Simulation summary

- PbSbO2I [Cmcm]: GW (G0W0@HSE06) computed band-gap energy 2.87 eV; vs experiment: PbSbO2I (alloy, I4/mmm): band gap = 2.48 eV (UV/Vis diffuse reflectance)
- Sc$_{2}$GeO [P6$_{3}$/mmc]: MACE-MPA-0 (machine-learned potential) (remark: without LO-TO splitting) ω$_{max}$(Γ) 333 cm⁻¹
- CaSc2O4 [Fd-3m]: DD-r²SCANH+SOC computed band-gap energy 6.85 eV
- gallium arsenate [I-4]: PBEsol (remark: doubtful) directionally averaged hole effective mass (harmonic mean) 3.537 m_e
- Nb$_{3}$TiCN$_{2}$ [Immm]: PBEsol E$_{form}$ -1.08 eV per atom
- 2H-SiC [P63mc], +2.4% biaxial strain in the (11-20) plane: r²SCAN+D4 static ε$_{r}$ 10.2; vs experiment: unstrained SiC (phase not stated): static permittivity = 9.75
- Sr$_{3}$Sc$_{4}$O$_{9}$ [R-3]: GW (G0W0@HSE06) computed band-gap energy 5.70 eV
- aluminum monoselenide [R3m]: r²SCAN+D3(BJ) (remark: without LO-TO splitting) ω$_{max}$(Γ) 465 cm⁻¹